DFT results

optB88-vdW gives cementite (Fe<sub>3</sub>C) a heat of formation of 0.0 eV/atom. Experiment gives it a formation enthalpy of 5 kcal/mol, or 0.0542 eV/atom (298 K). rVV10 predicts that spinel ZnCr<sub>2</sub>Se<sub>4</sub> has a heat of formation of -0.5 eV/atom. B3LYP predicts that Co<sub>3</sub>O<sub>4</sub> in Fd-3m has a calculated lowest direct bandgap of 3.64 eV. r²SCAN gives RuIn<sub>3</sub> in P4<sub>2</sub>/mnm an average volume per atom of 23 Å³ per atom. PBE+D3 gives pyrochlore Y2Ti2O7 in Fd-3m a NAC-corrected ω<sub>max</sub> at Γ of 768 cm^-1. LDA gives matlockite-type BiOI a calculated lowest direct bandgap of 1.79 eV. Experiment gives it a smallest direct gap of 1.94 eV (298 K, optical absorption). HSEsol predicts that trirutile NiTa<sub>2</sub>O<sub>6</sub> has an electronic dielectric constant of 4.85. r²SCAN predicts that Pd<sub>2</sub>ZrGa in Fm-3m has an energy required to separate the solid into free neutral atoms of 4.92 eV/atom. RPBE predicts that tetragonal CsAuCl<sub>3</sub> perovskite has a cell parameter a of 8.106 Å and a c lattice constant of 11.952 Å. In experiments on it, a = 7.49, c = 10.87 Å (tetragonal perovskite superlattice). optB88-vdW gives LaCuOSe in P4/nmm a calculated lowest direct bandgap of 1.58 eV. In experiments on it, the band gap is 2.82 eV (tetragonal, direct). r²SCAN0 predicts that RhAs<sub>3</sub> in Im-3 has a cell parameter a of 8.419 Å. In the lab, it shows a = 8.443 Å. revPBE gives KV<sub>2</sub>O<sub>4</sub>(IO<sub>3</sub>)<sub>3</sub> in Ima2 a heat of formation of -1.0 eV/atom. vdW-DF2 predicts that trirutile ZnSb<sub>2</sub>O<sub>6</sub> has a heat of formation of -1.5 eV/atom. optB86b-vdW gives YbAs in Fm-3m a calculated bandgap energy of 0.0 eV. When it is measured, the band gap is 0 eV (a metal, no gap). PBEsol-1/2 gives AgBiP<sub>2</sub>S<sub>6</sub> in P-1 (at the r2SCAN+rVV10 geometry) a calculated lowest direct bandgap of 2.63 eV. As measured, it has a band gap of 1.7 eV (powder, 295 K, diffuse reflectance). G0W0@PBE gives alpha-MgH2 in P42/mnm (on the r2SCAN structure) a calculated lowest direct bandgap of 6.82 eV.